Calculated properties

DFT-PBEsol predicts that TiO₂(B) has a calculated bandgap of 2.77 eV. In the lab, it shows a band gap of 3.0 eV (TiO2 (B), n-type). MACE-MPA-0 (machine-learned potential) gives In₅GaAs₆ [P-4m2] (0.5 GPa) a mean atomic volume of 28.5 A^3/atom. PBE+D3(BJ) predicts that IrSe₂ [P-3m1] ((0001) biaxial strain, ε∥ = +2.4%, ε⊥ = 0) has a mean NN distance of 2.511 angstrom, a shortest Ir–neighbor distance in the first coordination shell of 2.511 angstrom and a longest Ir–X distance (X = first-shell neighbor) of 2.511 angstrom. DFT-PBE gives β-Si₃N₄ [P6₃/m] (remark: without LO-TO splitting) a highest optical phonon frequency at Γ of 1027 cm-1. Experimentally, it has a highest zone-centre phonon of 1047 cm⁻¹ (Raman). HSEsol gives GaAlO3 [Cm] (-0.8% uniaxial strain along [001]) a calculated minimum direct band gap of 5.093 eV. Experimentally, GaAlO3 (alloy, R-3c) has a band gap of 6.45 eV (film, XPS energy-loss onset). DFT (r2SCAN) gives A-type Gd₂O₃ a bulk elastic modulus of 145 GPa. Experimentally, Gd2O3 (C-type cubic, Ia-3) has a bulk modulus of 188 GPa (B0' fixed at 4). DFT-PBE gives SrZrO₃ [Pm-3m] (at the lattice parameters of BaZrO₃) a mean NN distance of 2.293 angstrom and an average distance from the Sr site to its 12 nearest neighbors of 2.995 angstrom. DFT-PBEsol gives YH₂F [P4/mmm] (3 GPa) an a of 4.133 angstrom, a c-axis length of 4.254 angstrom, a D_calc of 2.512 g/cc, a mean NN distance of 2.082 angstrom, a shortest H–neighbor distance in the first coordination shell of 2.066 angstrom and a longest H–X distance (X = first-shell neighbor) of 2.066 angstrom. DFT-PBEsol predicts that KMoS2 [P-1] has a mean atomic volume of 19.0 A^3/atom. SevenNet-l3i5+D3(BJ) (machine-learned potential) gives LuScO₂Br₂ [P4mm] (ε_biax = -1.2% in the (001) plane) a mean atomic volume of 18.5 A^3/atom. DFT (LDA) gives K₂SbNbO₆ [Pmm2] ((100) biaxial strain, ε∥ = -3%, ε⊥ = 0) (remark: doubtful) a harmonic average of the effective mass of holes over crystal directions of 1.171 m0. DFT-PBEsol gives Zr₃O [R32] (+1.5% shear, axes [0001] and [1-100]) a DOS within ~0.4 eV of EF of 0.638 states/eV per atom, a strain energy of 0.959 meV per atom and a shear stress τ of 1.139 GPa. DFT (r2SCAN) predicts that Cd₂Sn₂AsP₃ [Pc] has an energy relative to the ordered C2 structure of 30.35 meV per atom. DFT (r2SCAN) predicts that HfTa2ZrSi4 [Pmm2] (+2% biaxial strain in the (001) plane) has a DOS within ~0.2 eV of EF of 0.385 states/eV per atom, a strain energy of 8.842 meV per atom and a mean biaxial stress (tension positive) of 4.356 GPa. PET-MAD-S 1.6 (machine-learned potential) gives Pb₂HfTiO₆ [Pmm2] (ε_biax = -0.5% in the (001) plane) (remark: without LO-TO splitting) a highest optical phonon frequency at Γ of 723 cm-1. PET-MAD-S 1.6 (machine-learned potential) gives zinc blende InSb (uniaxial strain ∥ [111]: +1%) (remark: without LO-TO splitting) a highest optical phonon frequency at Γ of 175 cm-1. When unstrained InSb (zinc blende, F-43m) is measured, the highest zone-centre phonon is 180 cm⁻¹ (Raman spectroscopy). DFT (LDA) predicts that InGaAs₂ [P3m1] (at the lattice parameters of InGaSb₂) has a mean NN distance of 2.662 angstrom and an average distance from the As site to its 4 nearest neighbors of 2.715 angstrom. DFT-PBE gives InAl₃As₄ [P-43m] (uniaxial strain ∥ [001]: +0.75%) a D_calc of 4.122 g/cc, a mean NN distance of 2.514 angstrom, a shortest In–neighbor distance in the first coordination shell of 2.639 angstrom, a longest In–X distance (X = first-shell neighbor) of 2.639 angstrom and an average lateral strain of -0.241 %. DFT (r2SCAN) gives Ga₃V₃N₈ [P-6] (uniaxial strain ∥ [11-20]: -1.6%) a mean atomic volume of 12.8 A^3/atom. PET-MAD-S 1.6+D3(BJ) (machine-learned potential) gives AsSbSeTe₂ [Cm] a bulk elastic modulus of 32 GPa. DFT-PBE predicts that WMo₃Se₄Te₄ [Imm2] (ε_biax = +1.5% in the (010) plane) has a harmonic average of the effective mass of holes over crystal directions of 1.100 m0. PBE+D3(BJ) gives WSeS [P-6m2] ((0001) biaxial strain, ε∥ = +2.4%, ε⊥ = 0) a mean NN distance of 2.479 angstrom, a shortest Se–neighbor distance in the first coordination shell of 2.539 angstrom and a longest Se–X distance (X = first-shell neighbor) of 2.546 angstrom. PBE+D3(BJ) gives TaMoS₄ [P-6m2] a DOS within ~0.2 eV of EF of 0.390 states/eV per atom. PET-MAD-S 1.6 (machine-learned potential) predicts that Cs₂Pb₂Cl₃IBr₂ [Pmm2] (ε_biax = -1% in the (001) plane) has a strain energy of 1.187 meV per atom and a mean biaxial stress (tension positive) of -0.467 GPa. rev-vdW-DF2 predicts that MoSSe [P-6m2] has a mean atomic volume of 19.3 A^3/atom. r²SCAN+D3(BJ) gives Hf₃NbS₈ [P2/m] (uniaxial strain ∥ [010]: +1.5%) a strain energy of 2.131 meV per atom and a uniaxial stress (tension positive) of 2.155 GPa. rSCAN predicts that Cd₂Bi₂Te₅ [P-3m1] (uniaxial strain ∥ [1-100]: +1.5%) (remark: doubtful) has a DOS within ~0.2 eV of EF of 0.071 states/eV per atom. DFT-PBE gives Zr₃RuFe [P6₃/m] a mean atomic volume of 19.6 A^3/atom. optB88-vdW predicts that Os₃NiSb₃As₅ [Pm] (remark: doubtful) has a DOS within ~0.4 eV of EF of 0.280 states/eV per atom. DFT-PBE predicts that NaBiTi₂O₆ [C2/m] has an average electron effective mass of 1.65 m0. rSCAN predicts that Ta₅NbN₆ [P-6] has a DOS within ~0.4 eV of EF of 0.111 states/eV per atom. DFT-PBEsol predicts that Te₁₁Se [C2] (ε_biax = -1% in the (001) plane) has a mean atomic volume of 31.3 A^3/atom.